P$_2$Zn$_3$ (space group No. 224) (at 4 GPa) was studied in DFT-LDA, where its theoretical electronic band gap equals 0.0 eV. As measured, P2Zn3 (P42/nmc) at ambient pressure has a band gap of 1.51 eV (300 K). Within r2SCAN meta-GGA, CuAu-type NiPt is found to have a density of states within about 0.2 eV of the Fermi energy of 0.960 states/eV per atom, an average Fermi velocity of 4.352 10⁵ m/s and a degree of spin polarisation around E$_F$ of -61.03 %. Within GFN1-xTB (tight binding), S$_3$SeW$_2$ (space group No. 156) (+2.4% biaxial strain in the (0001) plane, other dimensions held) is found to have a total energy per atom referenced to zero strain of 13.97 meV/atom and a mean in-plane stress (negative in compression) of 5.105 GPa. Within GLLB-SC, O$_4$TiZr (space group No. 18) (-1.5% biaxial strain in the (010) plane) is found to have a theoretical electronic band gap of 4.8 eV. When unstrained O4TiZr (alloy, Pbcn) is measured, the band gap is 3.65 eV (diffuse reflectance at room temperature). La3FeAl2O9 (space group P-3m1) was studied in DFT (PBE) (remark: doubtful), where its magnetization M equals 0.3 μB per atom. Within r2SCAN meta-GGA, GaInO$_3$ (space group No. 8) is found to have an atomic volume of 12 Å³/atom. Experiment gives GaInO3 (P63/mmc) a volume of 11.42 Å³/atom (diffraction). Within DFT (PBEsol), Al$_2$NP (space group No. 156) (+0.5% biaxial strain in the (0001) plane) is found to have a theoretical electronic band gap of 0.0 eV. An atomically thin sheet of AsIPdPt (+2% biaxial strain in its plane) was studied in DFT (PBE) (remark: doubtful), where its workfunction equals 4.9 eV. RuPtAgAl (space group F-43m) was studied in AM05, where its density of states within about 0.2 eV of the Fermi energy equals 0.923 states/eV per atom and its average Fermi velocity equals 3.334 10⁵ m/s. Within DFT (PBE), AlInO$_3$ (space group No. 167) (-1% biaxial strain in the (0001) plane) is found to have an atomic volume of 10 Å³/atom. Within DFT (PBE), MoS$_2$Se$_2$W (space group No. 187) (remark: doubtful: it includes the strain energy of another functional's geometry) is found to have an E$_f$ of -0.7 eV per atom. Within PET-OMAD-S (machine-learned potential), GeSi (space group No. 194) is found to have an arithmetic mean of the Voigt and Reuss shear moduli of 27.41 GPa, a Hill-averaged Young's modulus of 73.93 GPa and an energy relative to the Imm2 phase of 263.0 meV/atom. HgMn4V3O12 (space group R-3) was studied in PBE+U, where its magnetization M equals 1.0 μB per atom. In2Mn2N3Cl3 (space group P-6m2) was studied in HSE06 hybrid DFT, where its theoretical electronic band gap equals 0.0 eV. Within DFT (PBE), Ni$_2$PdPtSi$_4$ (space group No. 6) (-1.2% biaxial strain in the (010) plane) is found to have a cell parameter a of 5.339 Å, a length of lattice vector b of 3.507 Å, a lattice parameter c of 5.836 Å, a ρ$_{calc}$ of 8.075 g cm⁻³, a mean nearest-neighbour (NN) spacing of 2.344 Å and a distance from silicon to the closest atom in its first coordination shell of 2.282 Å. Within revTPSS, Ba2AlTaO6 (space group P4/mmm) (remark: doubtful) is found to have a CBM effective mass of 0.41 m_0.